* ordered SbPSe1.5Te1.5 in Pm: LDA volume 26.7 Å³ per atom
* intermetallic SmNiFeIn2 in I-4m2: MACE-MPA-0 (machine-learned potential) (remark: doubtful: it relaxed to a cell whose proportions differ from the given one's by over 8%) lowest optical phonon at the zone centre (negative if imaginary) -53.96 cm⁻¹
* 3R-calcium disilicide, ε_biax = -2.4% in the (0001) plane: PBEsol (remark: without LO-TO splitting) top optical phonon 439 cm⁻¹ [measured: unstrained CaSi2 (layered Zintl phase, R-3m): highest zone-centre phonon 415 cm⁻¹ (powder, Raman spectroscopy)]
* Ba2BiTaO6 in Amm2, on the lattice of Pb2BiTaO6: r2SCAN+rVV10 (remark: doubtful) mean electron mass 3.36 electron masses
* intermetallic CoCuAl2 in P4/mmm: RPBE (remark: doubtful: it includes the strain energy of another functional's geometry) energy of formation -0.37 eV per atom
* cubic perovskite cesium tin bromide: PBE hole mass (harmonic mean over directions) 0.073 m_e
* MgCd3Zn2S6 in P3m1: PET-OMat-S (machine-learned potential) bulk modulus 57 GPa
* rock-salt lutetium monoselenide in Fm-3m: PBE density 9.370 g/cm³, mean distance to the nearest neighbour 2.823 Å, lattice constant a 5.646 Å, mean distance from the Lu site to its 6 nearest neighbours 2.823 Å [measured: a = 5.576 Å (diffraction)]
* Mg2SiO4 (magnesium orthosilicate) in C2/m, external pressure of 7.5 GPa: PBE theoretical band gap 4.71 eV [measured: Mg2SiO4 (forsterite, Pnma) at ambient pressure: band gap 8.7 eV (300 K, normal-incidence specular reflectance)]
* lead bismuth titanium oxide PbBi2TiO6 in R32, external pressure of 6 GPa: r2SCAN theoretical smallest direct gap 0.980 eV
* zirconium tungsten carbide ZrWC in Ima2: PBEsol density of states within about 0.2 eV of the Fermi level 0.462 states/eV per atom
* intermetallic NbRuRhCo in Pmmm: PET-OMat-S (machine-learned potential) energy of formation -0.24 eV per atom
* InGaTe2 in I222, +2.25% uniaxial strain along [100]: PBE longest distance from Ga to its first shell of neighbours 3.649 Å, mean transverse strain -0.565 %
* W3NbC2N2 in Pmm2: PET-OMat-S (machine-learned potential) bulk modulus 350 GPa
* rock-salt lead telluride in Fm-3m: MACE-MPA-0 (machine-learned potential) bulk modulus 39 GPa [measured: bulk modulus 40.85 GPa (rock salt, single crystal, from stiffness constants)]
* Ba2HfZrO6 in P4/mmm, +0.75% uniaxial strain along [001]: PBE volume 15.1 Å³ per atom
* intermetallic AuCu2Bi3 in P-3m1: PET-OMat-S (machine-learned potential) elastic constant C44 22.74 GPa, Poisson's ratio (Hill average) 0.382, longitudinal speed of sound in a polycrystal 2.828 km/s, transverse speed of sound in a polycrystal 1.235 km/s, elastic Debye temperature 145.2 K
* ordered Si0.5Ge0.5 in I-4m2: GFN1-xTB (tight binding) volume 17.9 Å³ per atom
* BiPF10 in P-1: PBE+D3(BJ) mean electron mass 1.78 electron masses
* Mg2AsTe2 in P63/mmc, external pressure of 6 GPa: PBEsol change in volume -10.09 %
* In2NiSn in Fm-3m: PBEsol density of states within about 0.2 eV of the Fermi level 0.551 states/eV per atom, mean Fermi velocity 6.033 10⁵ m/s
* SnHfSe2S2, freestanding sheet, uniaxially strained in-plane by +0.8%, normal to a shortest lattice vector: HSE06 theoretical band gap 0.25 eV
* alpha-cristobalite silica, uniaxial strain ∥ [110]: -2%: BKS (force field) volume 13.0 Å³ per atom [measured: unstrained SiO2 (P41212): volume 14.27 Å³/atom (296 K, diffraction)]
* gallium lutetium oxide GaLu3O6 in R3: PBE density 8.844 g/cm³, mean distance to the nearest neighbour 2.103 Å, lattice constant a 5.540 Å, lattice constant c 14.64 Å, mean distance from the Lu site to its 6 nearest neighbours 2.257 Å